Simulation summary

cubic hafnia; HSE03; calculated direct band gap: 5.116 eV; vs experiment: HfO2 (phase not stated): smallest direct gap 5.9 eV
YScSi2O7 (C2, No. 5); LDA; calculated direct band gap: 4.699 eV
B1 lithium chloride, (110) biaxial strain, ε = -2%; PBE0; calculated direct band gap: 8.768 eV; vs experiment: unstrained LiCl (NaCl structure, Fm-3m): band gap 9.4 eV
AlB3N4 (P3m1, No. 156), (11-20) biaxial strain, ε = -1%; HSE06; calculated direct band gap: 6.449 eV
ScTaO4 (Cmmm); PBEsol; calculated direct band gap: 2.542 eV
AlNO4 (P3121), +4.5% shear strain between [0001] and [1-100]; PBE0@PBE; calculated direct band gap: 8.713 eV
anatase-type ZrO2 (I41/amd), -1.5% biaxial strain in the (001) plane; PBEsol; calculated direct band gap: 4.264 eV; vs experiment: unstrained ZrO2 (monoclinic, P21/c): smallest direct gap 5.3 eV (electron energy loss spectroscopy)
Li7TaO6 (R3, No. 146), -1.5% uniaxial deformation along [1-100]; HSE06@PBE; calculated direct band gap: 6.631 eV
AlBN2 (P3m1, No. 156), (0001) biaxial strain, ε = -3%; GW (G0W0@PBEsol); calculated direct band gap: 6.158 eV
Ga3Se2S (Cm, No. 8); HSE06@PBE; calculated direct band gap: 1.806 eV
Ga2AlP2As (P3m1, No. 156); PBE; calculated direct band gap: 1.213 eV
BC2As (Pmm2, No. 25); MS2 (remark: doubtful: the gap is so narrow that the bands may be crossed or inverted); calculated direct band gap: 0.742 eV
Zr3Ge3N8 (R3, No. 146); GLLB-SC; calculated direct band gap: 3.877 eV
Ge8SSe4Te3 (Pm, No. 6), +3% uniaxial deformation along [010]; HSE06@PBE; calculated direct band gap: 0.885 eV
GaSc2BN4 (P3m1, No. 156); PBEsol; calculated direct band gap: 2.528 eV
Cd3Zn3S4Se2 (P3m1, No. 156), -3% biaxial strain parallel to (0001), zero out-of-plane strain; PBE; calculated direct band gap: 0.673 eV
antimony sulfide (R-3m, No. 166), -1.5% biaxial strain parallel to (0001), zero out-of-plane strain; LDA (VWN) (remark: doubtful: the gap is so narrow that the bands may be crossed or inverted); calculated direct band gap: 0.083 eV; vs experiment: unstrained Sb2S3 (Pnma): smallest direct gap 1.72 eV (single crystal, optical absorption)
cubic perovskite CsCaF3 (Pm-3m), +1.12% shear strain between [110] and [001]; PBE0@PBE; calculated direct band gap: 10.16 eV
monoclinic lithium metaborate; HSE06@PBE; calculated direct band gap: 7.449 eV; vs experiment: optical gap 7.56 eV (vacuum-UV transmission cutoff)
Mg2CdPAs (P3m1, No. 156), (0001) biaxial strain, ε = +2.4%; PBE0@PBE; calculated direct band gap: 1.405 eV
Ca2ZrTiO6 (P4/mmm); revPBE; calculated direct band gap: 2.010 eV
alpha-germanium monosulfide; r²SCAN; calculated direct band gap: 1.346 eV; vs experiment: smallest direct gap 1.6 eV (single crystal, room-temperature absorption)
CsKHCl (P4mm, No. 99), uniaxial strain ∥ [001]: +2.4%, transverse dimensions constant; HSE06@PBE; calculated direct band gap: 4.299 eV
zinc metastannate (R32, No. 155), (0001) biaxial strain, ε = +1%; PBEsol; calculated direct band gap: 1.163 eV; vs experiment: unstrained ZnSnO3 (R-3): optical gap 3.7 eV (at an unstated temperature, by optical absorption)